Cu₂FeSiTe₄ (space group No. 42), -1.6% biaxial strain in the (001) plane; DFT-PBEsol; largest local magnetic moment (spin contribution) 2.708 μB; strain energy per atom 2.964 meV per atom; half-trace of the in-plane stress tensor (compression negative) -1.178 GPa
NbFeBi (space group No. 216), on the lattice of NbFeSb; DFT-r2SCAN; largest local magnetic moment (spin contribution) 0.000 μB; Voigt-Reuss-Hill Poisson ratio ν_VRH 0.336; polycrystalline longitudinal sound velocity 5.239 km s⁻¹; transverse acoustic velocity vT in polycrystalline form 2.602 km s⁻¹; elastic-constant Debye temperature TD 336.0 K
Ta₃VSe₈, 2D sheet; DFT-PBE (remark: doubtful); largest local magnetic moment (spin contribution) 0.509 μB
BaSrFeBiO₆ (space group No. 216); DFT-PBEsol (remark: not the ground state); largest local magnetic moment (spin contribution) 2.306 μB
ZrFeP (space group No. 62); DFT-PBE; largest local magnetic moment (spin contribution) 0.000 μB
AgCrSeTe (space group No. 160); DFT-PBEsol; largest local magnetic moment (spin contribution) 2.951 μB
MnNBr (space group P-6m2); DFT-HSE06 (remark: not the ground state); largest local magnetic moment (spin contribution) 4.511 μB
rutile MnF₂ (space group No. 136); DFT-PBEsol; largest local magnetic moment (spin contribution) 4.478 μB [experimental value: ordered moment = 5 μB (rutile, for Mn)]
Sr₂PbMnO₆ (space group No. 164); DFT-PBE (remark: not the ground state); largest local magnetic moment (spin contribution) 2.821 μB
ZnCoF₄ (space group No. 65); mBJ; largest local magnetic moment (spin contribution) 2.858 μB
Cr2Sb2Al2O9 (space group Pbam); PBE+U; largest local magnetic moment (spin contribution) 2.900 μB
KCrP2O7 (space group C2), on the lattice of KCrAs2O7; DFT-PBEsol; largest local magnetic moment (spin contribution) 2.846 μB
Pb2TiRuO6 (space group Pmm2), +1.6% biaxial strain in the (001) plane; DFT-r2SCAN; largest local magnetic moment (spin contribution) 1.057 μB
MnFeCoNi5 (space group P4/mmm), on the lattice of MnFePtNi5; DFT-PBEsol; largest local magnetic moment (spin contribution) 3.081 μB
rock-salt EuO, -1% uniaxial strain along [111]; PBE+U; largest local magnetic moment (spin contribution) 6.846 μB [experimental value: unstrained EuO (rock salt, Fm-3m): ordered moment = 6.9 μB (for Eu)]
NiPS₃ (space group No. 12); rev-vdW-DF2; largest local magnetic moment (spin contribution) 1.037 μB [experimental value: ordered moment = 1.05 μB (monoclinic layered honeycomb, for Ni, quoted from earlier experiment)]